{"compound": "YLuO3", "space_group": "#164", "method": "DFT-r2SCAN", "mean electron mass [m_e]": 0.84}
{"compound": "RuPdNi2Ge4", "space_group": "#6", "method": "DFT-PBEsol", "density of states within about 0.2 eV of the Fermi level [states/eV per atom]": 0.339}
{"compound": "HfZrAlN3", "space_group": "#156", "method": "MACE-MPA-0 (machine-learned potential)", "remark": "without LO-TO splitting", "top optical phonon [cm-1]": 616}
{"compound": "Ag2InSn", "space_group": "#187", "method": "DFT-PBE", "remark": "doubtful", "mean Fermi velocity [10⁵ m/s]": 9.371}
{"compound": "GaAl2PAs2", "space_group": "#156", "method": "DFT-HSE06", "calculated band gap [eV]": 2.00}
{"compound": "Pb2GaSbO6", "space_group": "P4/mmm", "method": "DFT-PBE", "mean electron mass [m_e]": 0.20}
{"compound": "Au3CuSn4", "space_group": "#164", "method": "PET-OMat-S (machine-learned potential)", "lowest optical phonon at the zone centre (negative if imaginary) [cm⁻¹]": 36.60}
{"compound": "PbSi3CGe3", "space_group": "R3m", "method": "GFN1-xTB (tight binding)", "density of states within about 0.2 eV of the Fermi level [states/eV per atom]": 0.223}
{"compound": "Ge-II", "method": "DFT-PBEsol", "remark": "without LO-TO splitting", "top optical phonon [cm-1]": 178, "measured": "Ge (diamond cubic, Fd-3m): highest zone-centre phonon = 300.5 cm⁻¹ (300 K, micro-Raman spectroscopy)"}
{"compound": "BaNiSe2", "space_group": "R-3m", "system": "-1% biaxial strain in the (0001) plane", "method": "DFT-PBEsol", "strain normal to the (0001) plane [%]": 0.988}
{"compound": "HfSnS2Se2", "system": "sheet, +3% uniaxial strain in its plane, at right angles to a shortest lattice vector, other dimensions held", "method": "DFT-PBE", "remark": "doubtful", "longest distance from S to its first shell of neighbours [Å]": 3.053}
{"compound": "LiZnAuSn", "space_group": "F-43m", "method": "DFT-PBEsol", "remark": "without LO-TO splitting", "top optical phonon [cm-1]": 276}
{"compound": "PbCdS2", "space_group": "#166", "method": "DFT-PBEsol", "lowest optical phonon at the zone centre (negative if imaginary) [cm⁻¹]": 67.15}
{"compound": "Ga2InBAs4", "space_group": "#6", "system": "+2.4% biaxial strain parallel to (001)", "method": "DFT-PBEsol", "energy relative to the unstrained cell [meV/atom]": 11.60, "mean in-plane stress, positive in tension [GPa]": 3.449}
{"compound": "NiFe", "space_group": "P4/nmm", "system": "started as P4/nmm", "method": "DFT (LDA)", "density of states within about 0.2 eV of the Fermi level [states/eV per atom]": 0.962, "mean Fermi velocity [10⁵ m/s]": 2.920, "spin polarisation near the Fermi level [%]": -25.71, "largest spin moment on one atom [μB]": 2.389, "measured": "Fe0.5Ni0.5 (alloy, Fm-3m): ordered moment = 2.6 μB (for Fe, neutron diffraction and magnetometry)"}
{"compound": "TaNbN2", "space_group": "P-3m1", "method": "DFT-PBE", "density [g/cm³]": 11.49, "mean distance to the nearest neighbour [Å]": 2.234, "lattice constant a [Å]": 5.851, "lattice constant c [Å]": 5.889, "mean distance from the Nb site to its 6 nearest neighbours [Å]": 2.246}
{"compound": "MnTe", "space_group": "#63", "system": "-2.4% axial strain in the [010] direction", "method": "DFT-PBE", "calculated band gap [eV]": 0.00, "measured": "unstrained MnTe (B8, P63/mmc): optical gap = 1.3 eV"}
{"compound": "ZrTiN2", "space_group": "P4/mmm", "system": "-2.4% biaxial strain in the (001) plane, other dimensions held", "method": "LAK", "density of states within about 0.2 eV of the Fermi level [states/eV per atom]": 0.403, "mean Fermi velocity [10⁵ m/s]": 7.482, "energy relative to the unstrained cell [meV/atom]": 29.66, "mean in-plane stress, positive in tension [GPa]": -18.51}
{"compound": "PbSnGeTe4", "system": "free-standing 2D crystal, +1.6% in-plane biaxial strain", "method": "DFT-r2SCAN", "remark": "doubtful", "work function [eV]": 5.36}
{"compound": "Hf2Pt2S7Se", "space_group": "#8", "system": "at the lattice parameters of Hf2Sn2S7Se", "method": "DFT-PBEsol", "mean electron mass [m_e]": 0.52}
{"compound": "KMnF3", "space_group": "P4/mmm", "method": "HSEsol", "net moment [μB/atom]": 0.00}
{"compound": "BiGaO3", "space_group": "#161", "system": "-2.25% biaxial strain parallel to (0001)", "method": "WC", "mean electron mass [m_e]": 0.55}
{"compound": "PbSi5N8", "space_group": "#6", "method": "DFT-PBE", "density [g/cm³]": 4.680, "mean distance to the nearest neighbour [Å]": 1.773, "lattice constant a [Å]": 7.737, "lattice constant b [Å]": 3.017, "lattice constant c [Å]": 7.931, "β of the conventional cell [°]": 118.2}
{"compound": "Y2GaScAs4", "space_group": "#156", "system": "pressure: 3 GPa", "method": "DFT-PBE", "lattice constant a [Å]": 4.665, "lattice constant c [Å]": 11.46, "density [g/cm³]": 4.553, "mean distance to the nearest neighbour [Å]": 2.676, "mean distance from the As site to its first shell of neighbours [Å]": 2.728}
{"compound": "Mn5Fe3", "space_group": "#139", "method": "DFT-PBEsol", "remark": "doubtful", "density of states within about 0.2 eV of the Fermi level [states/eV per atom]": 1.504}
{"compound": "gamma-GaSe", "space_group": "#160", "system": "+2% biaxial strain parallel to (0001)", "method": "PBE+D3(BJ)", "remark": "without LO-TO splitting", "top optical phonon [cm-1]": 301, "measured": "unstrained GaSe (γ, R3m): highest zone-centre phonon = 307.4 cm⁻¹ (single crystal, 298 K, A1 mode, Raman scattering)"}
{"compound": "CaSb2Co2O7", "space_group": "#5", "method": "DFT-r2SCAN", "net moment [μB/atom]": 0.00}
{"compound": "ordered W0.5Mo0.5S2", "system": "free-standing 2D crystal", "method": "DFT-PBE", "ionization energy [eV]": 5.84}
{"compound": "ordered Si0.5Ge0.5O2", "space_group": "#113", "method": "DFT-HSE06", "calculated band gap [eV]": 4.60}
{"compound": "Li2BiNbSe6", "space_group": "#83", "system": "pressure: 0.5 GPa", "method": "DFT-PBEsol", "lattice constant a [Å]": 6.919, "lattice constant c [Å]": 5.245, "density [g/cm³]": 5.221, "mean distance to the nearest neighbour [Å]": 2.641, "shortest distance from Nb to its first shell of neighbours [Å]": 2.537, "longest distance from Nb to its first shell of neighbours [Å]": 2.623}
{"compound": "TiS2", "space_group": "#29", "system": "at the lattice parameters of HfS2", "method": "DFT (LDA)", "hole mass (harmonic mean over directions) [m_e]": 0.532}
{"compound": "Fe2CoPd", "space_group": "#10", "method": "DFT-PBEsol", "density of states within about 0.2 eV of the Fermi level [states/eV per atom]": 0.995, "mean Fermi velocity [10⁵ m/s]": 2.709, "spin polarisation near the Fermi level [%]": -69.77, "largest spin moment on one atom [μB]": 2.758}